Simulation summary

* Mn₂HfBa₃O₉ [P3̄m1]: PBEsol+U magnetic moment 0.0 μB/atom
* ZrCrAs [Pnma], on the lattice of ZrCrP: HSE06 magnetic moment 0.0 μB/atom
* Sn₂V₂S₇Se [P3m1], at 1 GPa: HSE06 magnetic moment 0.2 μB/atom
* Rh₂Y₅O₁₂ [C2/m], at 16 GPa: optPBE-vdW magnetic moment 0.1 μB/atom
* Ni₄PdMnFe₂ [P4/mmm]: HSE06 magnetic moment 1.6 μB/atom
* Pt₃Cr [I4/mmm], spins parallel: AM05 magnetic moment 0.5 μB/atom [experiment: Pt3Cr (Cu3Au type, Pm-3m): saturation moment per atom 0.545 μB (0 K, ordered state)]
* trinickel silicide (Ni₃Si) [Fm3̄m], on the lattice of Mn3Si: PBEsol magnetic moment 0.0 μB/atom
* Bi₂NiU [P4/nmm]: AM05 (remark: not the ground state) magnetic moment 0.4 μB/atom
* titanium ditelluride (TiTe₂) [Pa3̄]: r2SCAN+D3(BJ) magnetic moment 0.7 μB/atom
* Mo₂VSe₂Te₄ [P3m1], on the lattice of HfMo2Se2Te4: rVV10 magnetic moment 0.1 μB/atom
* InMn₄BaO₇ [F4̄3m]: r²SCAN magnetic moment 1.5 μB/atom
* Co5PdNi2 [R3m], at 5 GPa: SOGGA magnetic moment 1.2 μB/atom
* VTaHf₅C₃ [P3m1]: PBEsol magnetic moment 0.1 μB/atom
* AlCr₂ScO₆ [R3], +1.6% uniaxial strain along [0001]: HSE06 magnetic moment 0.6 μB/atom
* L10 FeNi, +2.25% uniaxial strain along [110], other dimensions held: r²SCAN magnetic moment 1.8 μB/atom [experiment: unstrained Fe0.5Ni0.5 (alloy, Fm-3m): saturation moment per atom 1.65 μB (magnetisation)]
* Ni₂Pt₂CoFe₃ [Pmmm], +1.5% uniaxial strain along [100]: PBEsol magnetic moment 1.5 μB/atom